Simulation summary

crystal & space group & case & expt. & method & remark & result \\
\hline
Ir$_2$PdSi$_2$ & P4/mbm & - & - & SevenNet-0 (machine-learned potential) & - & formation energy -0.61 eV per atom \\
MgPdZn$_2$ & P4/mmm & - & - & vdW-DF-cx & - & volume 14.9 Å³ per atom \\
YCuSnSe$_2$S & Cc & - & - & r2SCAN meta-GGA & - & volume 23.9 Å³ per atom \\
SrCa$_2$SnO & P4/mmm & - & - & DFT-LDA & - & volume 22.4 Å³ per atom \\
VSe & P63/mmc & +1% uniaxial strain along [0001] & - & r²SCAN-L & not the ground state & net magnetic moment 1.44 μB per atom \\
Pb$_2$CaSbBr$_2$Cl & P4/mmm & - & - & OFR2 & - & formation energy -1.08 eV per atom \\
Cd$_3$Zn$_2$Se$_4$Te & Cm & pressurized to 2 GPa & - & Stillinger-Weber (force field) & without LO-TO splitting & highest zone-center phonon frequency 316 cm⁻¹ \\
hexagonal molybdenum phosphide & - & (11$\bar{2}$0) in-plane biaxial strain of -3% & - & HSE03 & - & lowest optical phonon at the zone centre (negative if imaginary) 443.5 cm⁻¹ \\
NaCaLaH6 & P3 & - & - & PET-MAD-S 1.6 (machine-learned potential) & - & volume 12.7 Å³ per atom \\
ZnSnTeO$_6$ & P312 & constrained to the CdSnTeO$_6$ lattice & - & HSE06+BSE & - & refractive index at 589 nm with excitons 2.075 \\
HfZnGa2 & P4/mmm & - & - & r2SCAN meta-GGA & - & resistivity from phonons at 300 K (in the basal plane) 8.719 μΩ cm; resistivity from phonons at 300 K (along c) 7.836 μΩ cm; electron-phonon coupling constant λ 0.282; electrons' mean free path at 300 K 16.48 nm \\
FeMn4 & I4/m & at 12 GPa & - & HISS & - & net magnetic moment 0.00 μB per atom \\
Ca$_5$VO$_6$ & C2/m & [010] axis strained uniaxially by +2% & - & r2SCAN meta-GGA & not the ground state & lowest optical phonon at the zone centre (negative if imaginary) 183.8 cm⁻¹ \\
Cd$_6$ZnS$_2$Se$_5$ & R3m & - & - & HSE06 hybrid DFT & - & formation energy -0.77 eV per atom \\
two-layer pseudowollastonite (calcium metasilicate) & - & [001] axis strained uniaxially by -1.2% & - & PET-MAD-S 1.6+D3(BJ) (machine-learned potential) & - & energy relative to the unstrained cell 0.730 meV/atom; uniaxial stress, positive in tension -1.433 GPa \\
SrMgIn$_2$Al & I$\bar{4}$m2 & - & - & r2SCAN meta-GGA & - & resistivity times mean free path, ρλ (along c) 56.71 10⁻¹⁶ Ω m² \\
TaCo$_3$ & Fmmm & - & TaCo3 (Pm-3m): volume 12.36 Å³/atom (diffraction) & MACE-MPA-0 (machine-learned potential) & - & volume 12.3 Å³ per atom \\
HgPbSe2 & P-4m2 & +3% biaxial strain in the (110) plane & - & HSE06 hybrid DFT & - & computed band gap 0.66 eV \\
Na$_3$La$_2$AcTe$_6$ & C2/m & - & - & r2SCAN meta-GGA & - & density 5.195 g/cm³; mean distance to the nearest neighbour 3.260 Å; lattice constant a 8.121 Å; lattice constant b 14.07 Å; lattice constant c 7.970 Å; β of the conventional cell 109.9 ° \\
Cu$_2$CdI$_4$ & P$\bar{4}$2m & - & - & GGA-PBEsol & without LO-TO splitting & highest zone-center phonon frequency 151 cm⁻¹ \\
HfCu$_2$Al & P6$_3$/mmc & constrained to the TiCu$_2$Al lattice & - & r2SCAN meta-GGA & - & mean distance to the nearest neighbour 2.480 Å; mean distance from the Hf site to its 8 nearest neighbours 2.644 Å \\
Ba$_3$Ti$_2$S$_6$ & I4/mmm & (001) in-plane biaxial strain of +0.5% & - & HSE06 hybrid DFT & - & largest spin moment on one atom 0.823 μB \\
indium monosulfide & Pnnm & (100) in-plane biaxial strain of -1% & unstrained InS (Pnnm): volume 23.29 Å³/atom (diffraction) & N12 & - & volume 24.7 Å³ per atom \\
KIrSe$_2$ & P$\bar{3}$m1 & - & - & PBEsol0 & - & lowest optical phonon at the zone centre (negative if imaginary) 100.0 cm⁻¹ \\